DFT results

* NiW (Pmm2), -0.5% biaxial strain in the (001) plane: DFT-PBEsol density of states N(E) averaged over approximately EF ± 0.2 eV 0.899 states/eV per atom, strain energy 0.892 meV per atom, mean in-plane stress (negative in compression) -2.018 GPa
* GaAlP2 (P3m1): PET-MAD-S 1.6 (machine-learned potential) B0 81 GPa
* ScAl2N3 (scandium aluminum nitride) (P63mc): DFT (r2SCAN) conduction-band effective mass 0.90 m₀
* rock-salt ZrP: DFT (LDA) density of states N(E) averaged over approximately EF ± 0.2 eV 0.443 states/eV per atom, mean Fermi velocity ⟨vF⟩ 8.046 10⁵ m/s
* BaPbO3 (barium lead oxide) (Imma), starting space group Imma: DFT-PBEsol calculated direct gap Eg,dir 0.246 eV
* YCo6Ni6B6 (yttrium cobalt nickel boride) (R-3m): DFT-PBE lattice constant a 9.419 angstrom, c lattice constant 7.356 angstrom
* WZ AlAs: GFN1-xTB (tight binding) cell volume per atom 21.7 Å3/atom; vs lab value: AlAs (F-43m): volume = 22.67 Å³/atom (diffraction)
* CaSrHf2O6 (P4/mmm): HSE06@PBE calculated direct gap Eg,dir 5.915 eV
* Al3NO3 (R-3m), -1% uniaxial deformation along [0001]: PET-OMat-S+D3(BJ) (machine-learned potential) strain energy 1.243 meV per atom, uniaxial stress (+ tensile, − compressive) -4.361 GPa
* ordered GeSe0.75S0.25 (P-1): PET-MAD-S 1.6 (machine-learned potential) (remark: doubtful: it includes the strain energy of another functional's geometry) formation energy from the elements -0.19 eV atom⁻¹
* Bi7AsSe4 (P3m1), under +4.5% shear between [1-100] and [0001]: GFN1-xTB (tight binding) strain energy -5.479 meV per atom, σ_shear 0.110 GPa
* ScPb2NbO6 (scandium lead niobium oxide) (Amm2), (100) plane strained biaxially by -1%: PET-OMAD-S (machine-learned potential) strain energy 1.577 meV per atom, mean in-plane stress (negative in compression) -1.911 GPa
* La2FeAlO6 (R-3), +1.5% biaxial strain in the (0001) plane: DFT-PBE (remark: not the ground state) highest spin magnetic moment among all atomic sites 3.794 μ_B, strain energy 5.774 meV per atom, mean in-plane stress (negative in compression) 5.137 GPa
* Y2CoAgBi2 (R3m), +2% biaxial strain in the (0001) plane, other dimensions held: DFT-PBEsol average nearest-neighbor distance ⟨dNN⟩ 2.765 angstrom, minimum first-shell coordination distance d_min of Ag 2.947 angstrom, maximum distance from Ag to its first-shell neighbors 2.999 angstrom
* TaIrCo2 intermetallic (P4/mmm), under 15 GPa pressure: PET-MAD-S 1.6 (machine-learned potential) cell volume per atom 12.2 Å3/atom
* RhCu3 (Cmme), at 2 GPa: DFT-PBEsol lattice constant a 2.653 angstrom, unit cell dimension b 4.335 angstrom, c lattice constant 16.98 angstrom, density 9.984 g cm⁻³, average nearest-neighbor distance ⟨dNN⟩ 2.470 angstrom, minimum first-shell coordination distance d_min of Cu 2.444 angstrom
* ordered TiSe0.25S1.75, two-dimensional (2D) nanosheet, uniaxially strained by -1.5% along a shortest lattice vector: DFT-PBEsol (remark: doubtful: the cells may differ in a second way, such as a distortion that only some of them made, so their differences needn't come from the stated change) average nearest-neighbor distance ⟨dNN⟩ 2.380 angstrom, minimum first-shell coordination distance d_min of Se 2.513 angstrom, maximum distance from Se to its first-shell neighbors 2.617 angstrom, in-plane strain perpendicular to the loading direction 0.292 %
* ordered LiCl0.75Br0.25 (C2/m), (010) plane strained biaxially by -1.2%: DFT (r2SCAN) (remark: doubtful) hole effective mass (harmonic mean over directions) 1.116 m₀
* WMo3S4Te4 (Pm): DFT-PBE hole effective mass (harmonic mean over directions) 1.245 m₀
* OsP2 (osmium phosphide) (Pnnm), at the lattice parameters of OsAs2: DFT-PBE (remark: doubtful) total (electronic + ionic) dielectric constant 41.4
* SrZrO3 (strontium zirconium oxide) (Imma): HSE06@PBE calculated energy band gap 5.43 eV
* CuInB2C2 (P-3m1): DFT-PBE (remark: doubtful: it includes the strain energy of another functional's geometry) formation energy from the elements 0.31 eV atom⁻¹
* Ta2Nb2CuAgAl10 (I4/mmm), +3% biaxial strain in the (001) plane: DFT-PBEsol (remark: doubtful: the average over energy may be far from the value at the Fermi level itself, and can even change the other way) density of states N(E) averaged over approximately EF ± 0.4 eV 0.623 states/eV per atom
* Tl2CO (P3m1), at the lattice parameters of In2CO: DFT (LDA) density of states N(E) averaged over approximately EF ± 0.2 eV 0.184 states/eV per atom, mean Fermi velocity ⟨vF⟩ 5.764 10⁵ m/s